Calculated properties

Within r2SCAN, tetragonal Ba1 Na2 O7 Ta2 in I4/mmm, tetragonal is found to have a volume of 14 Å³ per atom.

Within HSE06, Bi13O20 in I23 is found to have an energy of formation of -1.1 eV per atom.

tetragonal Ca1 Co2 Ge2 in I4/mmm, tetragonal was studied in r2SCAN, where its volume equals 16 Å³ per atom.

Within r2SCAN, hexagonal Hg1 La1 Rh1 in P-62m, hexagonal is found to have a volume of 23 Å³ per atom.

orthorhombic B2 Be1 C2 in Pmmn, orthorhombic was studied in r2SCAN, where its calculated band gap equals 0.4 eV.

The (001) facet of orthorhombic Pt2 S3 in Pmmn, orthorhombic was studied in r²SCAN+rVV10, where its work function equals 4.5 eV.

hexagonal Ga1 O3 Sc1 in P6_3/mmc, hexagonal was studied in derived from DFT (r²SCAN), where its band gap of the r2SCAN run from which G0W0 starts equals 3.55 eV.

orthorhombic As1 Fe1 Ti1 in Pnma, orthorhombic (double counting: fixed, bands: pbesol, kelvin: 600) was studied in PBEsol+DMFT at 600 K with a fixed double counting, where its magnetic ions' share of the states at the poorer edge of the gap by DMFT, taken as 0 if there is no gap or a wide band sets it equals 0.00 %.

CsAuTe in Pmma was studied in DD-RSH-CAM with spin-orbit coupling, where its calculated excess of the least direct gap over the band gap by DD-RSH-CAM equals 0.00 eV.

Within r²SCAN+DMFT at 600 K with a fixed double counting, orthorhombic Co2 Ni3 Th1 in Cmmm, orthorhombic is found to have a magnetic ions' share of the states at the poorer edge of the gap by DMFT, taken as 0 if there is no gap or a wide band sets it of 0.00 % and a mean lasting moment of the Co atoms by DMFT of 0.47 μB.

NaAsS2 in P21/c was studied in r²SCAN+rVV10, where its volume equals 23 Å³ per atom. As measured, it has a volume of 23.00 Å³/atom (diffraction).

trigonal Ba1 Ca1 Mg1 P2 in P3m1, trigonal was studied in r2SCAN, where its calculated band gap equals 1.8 eV.

Within r²SCAN+rVV10, tetragonal Ge1 Mn1 Te4 Tl2 in I-42m, tetragonal is found to have a net moment of 0.0 μB per atom.

La3Mn2Sb3O14 in R-3m was studied in HSE06, where its Young's modulus in HSE06 equals 216 GPa, its shear modulus equals 84 GPa, its bulk modulus equals 164.3 GPa and its shear modulus of the softest plane and direction equals 78.8 GPa.

C14 ScFe2 in P63/mmc was studied in r2SCAN, where its largest atomic moment equals 2.49 μB, its magnetisation equals 0.91 T, its size of the spin polarisation at Fermi level equals 50 % and its lead of parallel spins over the best other order equals 102 meV per magnetic atom. In the lab, it shows a net moment of 0.773 μB/atom (at 4 K, from magnetisation isotherms, on a powder).

Within HSE06, monoclinic Ag1 Ga2 I1 Te3 in Cm, monoclinic is found to have a calculated least direct gap of 1.32 eV.